1. Sc5GaN6 (C2/m), +2% biaxial strain in the (001) plane: DFT-HSE06 V/N 11.4 Å^3/atom
2. TaRuFe2 (P4/mmm): DFT (LDA) (remark: doubtful) V/N 12.4 Å^3/atom
3. LaMoN3 (P21/m), -1% biaxial strain in the (001) plane: DFT-HSE06 V/N 16.6 Å^3/atom
4. C16H4Cl4N4 (P-1): r2SCAN+D3(BJ) V/N 12.5 Å^3/atom [measured: volume 12.89 Å³/atom (296 K, diffraction)]
5. rhombohedral TaNb₂WC₄ (R3m, rhombohedral): PET-OMAD-S (machine-learned potential) V/N 10.8 Å^3/atom
6. rhombohedral BaZn₂Si (R3m, rhombohedral): DFT-HSE06 V/N 24.6 Å^3/atom
7. monoclinic AuAl (P2₁/m, monoclinic), uniaxial strain ∥ [001]: +0.5%: DFT-HSE06 V/N 17.1 Å^3/atom
8. orthorhombic Li₂O (Pnma, orthorhombic), P = 16 GPa: rigid-ion Morse (force field) V/N 6.9 Å^3/atom [measured: Li2O (Fm-3m) at ambient pressure: volume 8.23 Å³/atom (diffraction)]
9. triclinic C₇H₁₁NO₅ (P-1, triclinic), uniaxial strain ∥ [010]: +2%: rVV10 V/N 8.8 Å^3/atom [measured: unstrained C7H11NO5 (P-1): volume 9.05 Å³/atom (295 K, diffraction)]
10. CoNiAgCu (Pmm2), +0.5% uniaxial strain along [001]: MACE-MPA-0 (machine-learned potential) V/N 13.1 Å^3/atom
11. tetragonal TiPt₆Sn (P4/mmm, tetragonal): DFT-PBEsol V/N 15.5 Å^3/atom
12. hexagonal YTlSeTe (P-6m2, hexagonal): r2SCAN+rVV10 V/N 31.3 Å^3/atom
13. monoclinic Nb₂MoAl₁₂ (Cm, monoclinic), uniaxial strain ∥ [010]: -1%: DFT-r2SCAN V/N 16.4 Å^3/atom
14. TaMoAsP (Imm2): PET-OMAD-S (machine-learned potential) V/N 15.6 Å^3/atom
15. trigonal SrRu₂Se₆ (P-31m, trigonal): AM05 V/N 22.2 Å^3/atom
16. rhombohedral CsYCl₂Br₂ (R3m, rhombohedral): DFT-r2SCAN V/N 34.5 Å^3/atom
17. tetragonal Hf₂Co₂Pt (P4/mbm, tetragonal): DFT-r2SCAN V/N 15.5 Å^3/atom
18. trigonal Ni₂In₃ (P-3m1, trigonal), uniaxial strain ∥ [0001]: +1.2%: DFT-PBEsol V/N 17.4 Å^3/atom [measured: unstrained Ni2In3 (P-3m1): volume 17.65 Å³/atom (diffraction)]
19. rhombohedral Ga₄Al₃P₃Sb₄ (R3m, rhombohedral): DFT-PBEsol V/N 25.1 Å^3/atom
20. monoclinic Ca₂Au₂Cu₃ (C2/m, monoclinic), uniaxial strain ∥ [001]: +1.2%: SevenNet-0 (machine-learned potential) V/N 19.4 Å^3/atom
21. cubic SrPtSn (P2₁3, cubic): MACE-MPA-0 (machine-learned potential) V/N 28.8 Å^3/atom [measured: SrPtSn (Pnma): volume 23.97 Å³/atom (diffraction)]
22. rhombohedral As₂SSe₂ (R-3m, rhombohedral), P = 8 GPa: CHGNet 0.3.0+D3(BJ) (machine-learned potential) V/N 19.3 Å^3/atom
23. trigonal In₃NP₂ (P3m1, trigonal), under biaxial strain of -1.6% in the (0001) plane: SevenNet-l3i5 (machine-learned potential) V/N 21.9 Å^3/atom
24. orthorhombic C₂N₂Se (Cmce, orthorhombic): DFT (LDA) V/N 18.3 Å^3/atom [measured: C2N2Se (Pbca): volume 18.94 Å³/atom (200 K, diffraction)]